DFT results

TaNb2C3 [Cm, No. 8] by GGA-PBEsol → volume per atom 11.3 Å³ per atom
Ga4P2AsSb [R3m, No. 160] by PW91 (remark: doubtful: it includes the strain energy of another functional's geometry) → E_f -0.29 eV per atom
CdSnO3 [C2/m, No. 12] by GGA-PBEsol → volume per atom 14.0 Å³ per atom
PtNiGeSi [P21/m, No. 11], (100) in-plane biaxial strain of -1.5% by GGA-PBE → longest Si bond length in the first coordination shell 2.470 Å, relative change in the (100) interplanar spacing 1.791 %
MgCd2ZnO4 [Pm, No. 6], (100) biaxial strain, ε∥ = +1.6%, ε⊥ = 0 by PBE+D4 → hole conductivity effective mass (directional harmonic mean) 0.367 m_0
Sn2CGe [P3m1, No. 156] by SevenNet-0 (machine-learned potential) (remark: doubtful: it relaxed to a cell whose proportions differ from the given one's by over 8%) → C44 18.72 GPa
Sn2S3Se [Cm], P3m1 order by PBE+D3(BJ) → volume per atom 23.2 Å³ per atom
wurtzite BP [P63mc, No. 186] by PET-OMat-S (machine-learned potential) (remark: without LO-TO splitting) → top zone-centre optical mode 799 cm^-1; vs experiment: BP (zinc blende, F-43m): highest zone-centre phonon = 794 cm⁻¹ (300 K, Raman scattering)
TaNbC2 [Pmm2, No. 25], fixed TaNbN2 cell by GGA-PBEsol (remark: without LO-TO splitting) → top zone-centre optical mode 630 cm^-1
rhombohedral LaAlO3 [R-3c], at 3 GPa by r²SCAN → computed bandgap 4.54 eV; vs experiment: LaAlO3 (R-3c) at ambient pressure: band gap = 5.6 eV (single crystal, optical measurement)
TaRuN2 [P-6m2] by PET-OMat-S (machine-learned potential) → volume per atom 10.7 Å³ per atom
S [Pm-3m, No. 221] by PBE+D3(BJ) → volume per atom 16.5 Å³ per atom; vs experiment: S (Fddd): volume = 25.32 Å³/atom (diffraction)
TiSiC2 [P3m1, No. 156], (0001) in-plane biaxial strain of +1.2% by RPBE → hole conductivity effective mass (directional harmonic mean) 0.406 m_0, E_strain 2.902 meV atom⁻¹, avg. in-plane stress (+ = tension) 3.501 GPa
pyrophanite (MnTiO3) [R-3, No. 148], (0001) in-plane biaxial strain of -1.5% by GGA-PBEsol (remark: doubtful) → CBM effective mass 2.11 m_0
SbSe3 [P4/mmm], +5.4% shear strain between [001] and [100] by r²SCAN → DOS within ~0.2 eV of EF 0.561 states/eV per atom, E_strain 2.593 meV atom⁻¹, stress in shear 0.576 GPa
wurtzite CdS [P63mc, No. 186], (0001) biaxial strain, ε∥ = +3%, ε⊥ = 0 by GGA-PBE → E_strain 17.09 meV atom⁻¹, avg. in-plane stress (+ = tension) 3.256 GPa
In2TeS [R-3m, No. 166], under 0.5 GPa by GGA-PBE → volume per atom 26.8 Å³ per atom
InGaN2 [R-3m, No. 166], under 8 GPa by optB88-vdW → volume per atom 11.2 Å³ per atom
TaSnS2Se2, sheet, +0.8% biaxial strain in its plane by GGA-PBE → DOS within ~0.2 eV of EF 0.404 states/eV per atom, E_strain 0.827 meV atom⁻¹, mean normal membrane stress (tension positive) 0.497 N/m
ZrSi2O6 [C222, No. 21] by HSEsol → computed minimum direct band gap 6.860 eV
CaMg2Bi2 [P-3m1] by r²SCAN+D3(BJ) → volume per atom 29.6 Å³ per atom; vs experiment: volume = 29.57 Å³/atom (173 K, diffraction)
Al3PAs2 [P3m1], on the lattice of Ga3PAs2 by AM05 → hole conductivity effective mass (directional harmonic mean) 0.268 m_0
Mg5S4Se [Cm, No. 8] by GGA-PBEsol → volume per atom 23.2 Å³ per atom
Rb2PdTe2 [Immm], +1.5% biaxial strain in the (001) plane by LDA (remark: without LO-TO splitting) → top zone-centre optical mode 201 cm^-1
AgAl3 [C2/m, No. 12], C2/m starting geometry by PBE+D3(BJ) → DOS within ~0.2 eV of EF 0.368 states/eV per atom, total energy with respect to the P-1 structure 0.00 meV atom⁻¹
GeSi4C4Sn [Imm2, No. 44], (001) biaxial strain, ε∥ = +2%, ε⊥ = 0 by GFN1-xTB (tight binding) → DOS within ~0.2 eV of EF 0.198 states/eV per atom, E_strain 11.82 meV atom⁻¹, avg. in-plane stress (+ = tension) 6.813 GPa
Mo2Co [Fm-3m] by GGA-PBE (remark: not the ground state; doubtful) → maximum spin magnetic moment on a single atom 0.272 μ_B
ZrVN2 [P4/mmm, No. 123] by MACE-MPA-0 (machine-learned potential) → incompressibility 230 GPa
GaAl3PAs3 [R3m], +2% biaxial strain in the (0001) plane by GGA-PBE → hole conductivity effective mass (directional harmonic mean) 0.203 m_0, E_strain 8.596 meV atom⁻¹, avg. in-plane stress (+ = tension) 2.956 GPa
tetragonal SnP, (001) in-plane biaxial strain of -1% by PET-MAD-S 1.6 (machine-learned potential) → lowest ω_opt(Γ) (< 0 if imaginary) 219.3 cm^-1
BeCl2 [P-3m1, No. 164] by GW (G₀W₀@PBE) → computed minimum direct band gap 8.673 eV
AlInN2 [Cm, No. 8] by GGA-PBEsol (remark: without LO-TO splitting) → top zone-centre optical mode 696 cm^-1